| compound | symmetry | system | experimental value | theory | result |
|---|---|---|---|---|---|
| OsRu5Ti6P6 | Amm2, #38 | - | - | r²SCAN+rVV10 | K_0 245 GPa |
| LiSbS2 | R-3m | wavelength: 248 | - | HSE06 with independent particles | α_HSE06(248 nm) 140.52 per μm; ε_∞ (HSE06-IPA) 10.12 |
| AuGeSiP3 | Cc, #9 | - | - | r²SCAN+rVV10 | D_calc 5.51 g/cm³; energy above the convex hull of competing phases 69 meV atom⁻¹; E_coh 3.99 eV/atom |
| SnGeS2 | P21, #4 | (001) facet | - | r²SCAN+rVV10 | surface energy 0.36 J/m2 |
| RhTa9Sb2 | P-3c1, #165 | - | - | r²SCAN+rVV10 | V/N 17.8 A^3/atom |
| SnAl2HgSb4 | I-4, #82 | temperature: 300 | - | Boltzmann equation in PET-MAD, on a structure that the potential relaxed and DFT didn't | directionally averaged lattice contribution to the thermal conductivity at 300 K (MLFF + BTE) 4.01 W/m·K; largest principal value of the lattice thermal conductivity tensor at 300 K (machine learning interatomic potential, phonon BTE) 4.21 W/m·K; lattice thermal conductivity along the least conductive direction at 300 K (BTE, machine-learned potential) 3.60 W/m·K; MLIP-based Boltzmann-transport lattice thermal conductivity anisotropy (highest/lowest direction) at 300 K 1.17; average lattice thermal conductivity without isotope scattering at 300 K from the Boltzmann transport equation with a machine-learned interatomic potential 4.04 W/m·K; MLIP-BTE average phonon linewidth normalized by frequency at 300 K 0.94 % |
| SiC | P-3m1 | - | SiC (R3m): volume 10.33 Å³/atom (diffraction) | r2SCAN | V/N 10.5 A^3/atom |
| PbMg3Ba2Sb3 | P-3m1, #164 | - | - | r2SCAN | D_calc 5.07 g/cm³; energy above the convex hull of competing phases 3 meV atom⁻¹; E_coh 3.09 eV/atom; N(E_F) 0.02 per eV per atom |
| Nb3Ag2S5F | P63cm, #185 | - | - | r²SCAN+rVV10 | formation enthalpy -1.20 eV/atom |
| Tl2PtSe2 | Pbam | - | - | r²SCAN+rVV10 | V/N 25.8 A^3/atom |
| SnHg2 | P-3m1, #164 | - | - | r²SCAN+rVV10 | current spin polarisation (positive for majority spin) 0.00 %; √⟨v_F²⟩ 12.07 10⁵ m/s; minimum plasma frequency over all directions 7.47 eV; resistivity × mean free path (ρλ) 10.7 10⁻¹⁶ Ω m²; resistivity–mean free path product along the most favorable axis 10.2 10⁻¹⁶ Ω m²; resistivity times electron mean free path along the axis where the product is largest 11.0 10⁻¹⁶ Ω m² |
| HgCuZr2Hf2 | P4/mmm, #123 | spin-orbit: if heavy | - | Eliashberg theory (on r²SCAN's linear response, with PBEsol's spin-orbit correction) | r2SCAN-based isotropic Migdal–Eliashberg critical temperature corrected for spin-orbit interaction where applicable 0.5 K; superconducting transition temperature from anisotropic Eliashberg theory in r2SCAN, including any correction for spin-orbit coupling 0.8 K; λ_ep (r2SCAN, with any SOC correction) 0.46; r2SCAN logarithmically averaged phonon energy ħω_log, with the spin-orbit coupling correction if any 10.5 meV; Sommerfeld constant from r2SCAN with any spin-orbit coupling correction included 12.64 mJ/(mol K²); clean-limit λ_L (r2SCAN, SOC-corrected where applicable) 83 nm |
| In5Ni3Zn2Li5O15 | C2, #5 | - | - | harmonic phonons (r²SCAN, with PBEsol+U's Born charges) | r2SCAN wavenumber of the highest optical mode at Γ excluding the non-analytical term 621 cm⁻¹; r2SCAN minimum phonon frequency ω_min over cell-doubling modes (< 0 if imaginary) 43 cm⁻¹; mean vibrational frequency from the r²SCAN functional 308 cm⁻¹; r2SCAN ratio of the top to the bottom of the first phonon gap (1 if gapless) 1.01; zero-point energy (ZPE) calculated with r2SCAN 57.4 meV atom⁻¹ |
| LiGaNbN3 | P21 | (100) surface | - | r2SCAN | surface energy 1.36 J/m2 |
| β-beryllium chloride | - | - | - | HSE06 | calculated band gap E_g 7.65 eV |
| V4Ta2O9 | Pbcn, #60 | - | - | r²SCAN+U with independent particles and r²SCAN+U's gap | polarization anisotropy of the absorption onset 0.03 eV; independent-particle electronic dielectric constant 6.18; α(589 nm) 13.07 per μm; theoretical maximum solar cell efficiency for a film 50 nm thick 19.3 % |
| Sn11Cu4Te13 | P-3m1, #164 | - | - | r2SCAN | net magnetic moment μ 0.00 μ_B/atom |
| Al2MgTe4 | P-42m, #111 | wavelength: 430, thickness: 400, diameter: 20, bias: 0.8, gap: HSE06, bands: semilocal | - | a photodiode's simulation (drift-diffusion, with HSE06's gap and AMSET on r²SCAN's bands) | bandwidth (BW) as a photodiode 27.33 GHz; quantum efficiency η at λ = 430 nm 88 %; bandwidth-efficiency product (BEP) 23.99 GHz; saturation current density J_sat 5296.6 A/cm² |
| Ru4MoNb3Li3Ge4 | R3m, #160 | non-spin-polarized | - | HSE06 | formation enthalpy -0.52 eV/atom |
| GaIn2Mg5 | I4/mcm, #140 | (001) facet | - | r2SCAN | work function 3.78 eV |
| Ag2BaS2 | Pnma, #62 | (010) facet | - | r²SCAN+rVV10 | surface energy 0.66 J/m2 |
| B8AsP | R3m, #160 | (11-20) facet | - | r²SCAN+rVV10 | E_vac − E_VBM 5.41 eV |
| AlY2LiB8 | Amm2, #38 | - | - | r2SCAN | formation enthalpy -0.53 eV/atom |
| Sc5As4Te | Immm, #71 | (010) facet | - | r2SCAN | surface energy 0.59 J/m2 |
| Ga12PdU4 | Im-3m, #229 | - | - | r2SCAN | net magnetic moment μ 0.00 μ_B/atom |
| Tm4Ba3O9 | R32, #155 | - | Tm4Ba3O9 (R3): volume 16.51 Å³/atom (diffraction) | HSE06 | V/N 16.3 A^3/atom |
| Al15HoCa4 | R-3m, #166 | - | - | r2SCAN | K_0 66 GPa |
| Al2GeSiAs2 | P3m1 | - | - | r2SCAN | net magnetic moment μ 0.00 μ_B/atom |
| NaAs | P4/mmm, #123 | - | - | r2SCAN | optical transmission window width above the lowest-energy plasmon 0.46 eV; hyperbolic bandwidth 3.28 eV; C* 1; L* value 87; a* (+ red, − green) 0.00; color coordinate b* -1 |
| Al3Ti4Ta2NbO20 | C2/m | - | - | r2SCAN | calculated band gap E_g 3.01 eV |
| Zn5CuPd3 | I4mm, #107 | - | - | r2SCAN | formation enthalpy -0.41 eV/atom |
| Al2ZnSiN4 | P21, #4 | - | - | r2SCAN | calculated direct band gap 4.08 eV |